Simulation summary

- Pb$_{3}$Zr$_{2}$TiO$_{9}$ [Pm]: DFT (PBEsol) atomic volume 13.9 Å³/atom
- ordered Sn$_{0.25}$Ge$_{0.75}$Se [Pm], biaxial ε$_{∥}$ = +0.75%, (001) plane: rev-vdW-DF2 atomic volume 24.7 Å³/atom
- ordered CoGe$_{0.5}$Si$_{0.5}$ [Pmn2$_{1}$]: SevenNet-l3i5 (machine-learned potential) atomic volume 12.5 Å³/atom
- ordered Sc$_{0.25}$In$_{0.5}$Al$_{0.25}$N [Pmm2]: DFT (PBE) atomic volume 11.6 Å³/atom
- CsTaSe$_{3}$ [P6$_{3}$mc]: DFT (PBEsol) atomic volume 29.4 Å³/atom
- Ba2Mn2Bi2O [P63/mmc]: PET-OMat-S (machine-learned potential) (remark: not the ground state) atomic volume 30.5 Å³/atom; vs observed: volume = 28.68 Å³/atom (diffraction)
- AsBNP [P3m1]: r2SCAN meta-GGA atomic volume 14.4 Å³/atom
- SnSi$_{2}$ [Imm2]: PET-OMAD-S (machine-learned potential) atomic volume 24.3 Å³/atom
- Ni$_{3}$Cu$_{3}$Sn$_{2}$ [R$\bar{3}$m], pressurized to 5 GPa: DFT (PBEsol) atomic volume 12.7 Å³/atom
- TiZr$_{2}$O$_{6}$ [I4/mmm]: SevenNet-0 (machine-learned potential) atomic volume 10.7 Å³/atom
- Sn3Si4C3Ge4 [R3m], at 4 GPa: rVV10 atomic volume 18.1 Å³/atom
- Ge3Si3N8 [P-6], +0.5% uniaxial strain along [0001]: DFT (PBEsol) atomic volume 11.4 Å³/atom
- PtPdSe$_{4}$ [P2$_{1}$/c], under uniaxial strain of +2% in the [001] direction: rev-vdW-DF2 atomic volume 22.2 Å³/atom
- Cu2CoPtAl4 [Cmmm], +1% biaxial strain in the (100) plane: DFT (PBEsol) atomic volume 12.9 Å³/atom
- ordered Mg$_{0.5}$Zn$_{0.5}$O [P3m1], ordering with P3m1 symmetry, 12% of pairs unlike: MACE-MPA-0+D3(BJ) (machine-learned potential) atomic volume 12.0 Å³/atom
- 1T-platinum(IV) selenide, biaxial ε$_{∥}$ = +1%, (0001) plane: DFT-LDA atomic volume 19.4 Å³/atom; vs observed: unstrained PtSe2 (P-3m1): volume = 20.18 Å³/atom (diffraction)